First-principles data

Task: estimate the r2SCAN+SOC result for tetragonal CoNiCu2 (I-4m2, tetragonal).
Answer: density of states within about 0.2 eV of the Fermi energy 0.905 states/eV per atom, maximum local spin moment 1.906 Bohr magnetons and highest atom-resolved orbital moment m_L in absolute value 0.076 Bohr magnetons

Task: estimate the PET-OMat-S (machine-learned potential) result for TiWGeSi3 (C2) (remark: without LO-TO splitting).
Answer: maximum zone-center phonon frequency (no LO-TO splitting) 415 1/cm

Q: What does hybrid DFT (HSE06) give for wurtzite CdTe (P63mc) (at 2 GPa) (remark: without LO-TO splitting)?
A: The maximum zone-center phonon frequency (no LO-TO splitting) is 154 1/cm.
In the lab, CdTe (F-43m) at ambient pressure shows a highest zone-centre phonon of 141 cm⁻¹ (Raman scattering).

Q: What does DFT-PBEsol give for K2TiNbO6 (Fm-3m)?
A: The ΔE_f is -2.5 eV/atom.

Task: estimate the PET-MAD-S 1.6 (machine-learned potential) result for Ta3InB (Pm-3m).
Answer: volume per atom 17 Å³ per atom

Q: What does MS-PBEl give for beta-diniobium carbide?
A: The ΔE_f is -0.5 eV/atom.
In experiments on Nb2C (β, hexagonal), the formation enthalpy is -195.1 kJ/mol, or -0.674 eV/atom (298 K).

Q: What does r2SCAN+rVV10 give for α-lead(II) oxide (P4/nmm, tetragonal) (uniaxially strained by +1.5% along [001]) (remark: doubtful: the pseudopotential, basis or grid may have caused an error)?
A: The unit-cell edge length c is 5.064 angstrom.
When unstrained PbO (tetragonal, P4/nmm) is measured, a = 3.976, c = 5.025 Å.

Task: estimate the SOGGA11 result for tetragonal KLi2VO4 (I-42m, tetragonal) (remark: doubtful: it relaxed to a cell whose proportions differ from the given one's by over 8%; without LO-TO splitting).
Answer: maximum zone-center phonon frequency (no LO-TO splitting) 788 1/cm

Q: What does DFT-PBEsol give for hexagonal diamond tin (P63/mmc, hexagonal)?
A: The volume per atom is 35 Å³ per atom.
In experiments on Sn (I41/amd), the volume is 27.05 Å³/atom (diffraction).

Task: estimate the hybrid DFT (HSE06) result for orthorhombic dicobalt carbide (Pnnm, orthorhombic) (+2.4% axial strain along [100] at fixed cross-section).
Answer: density of states within about 0.2 eV of the Fermi energy 0.500 states/eV per atom, elastic strain energy 6.088 meV atom⁻¹ and σ_uniaxial (tensile > 0) 9.206 GPa

Q: What does DFT-PBEsol give for monoclinic ordered Cu2Sn0.5Si0.5S3 (Cm, monoclinic) (-3.6% biaxial strain parallel to (001))?
A: The elastic strain energy is 22.77 meV atom⁻¹ and the mean in-plane stress (negative in compression) is -5.566 GPa.

Task: estimate the DFT-PBEsol result for Sc3HfZr2Ru6 (Immm).
Answer: volume per atom 16 Å³ per atom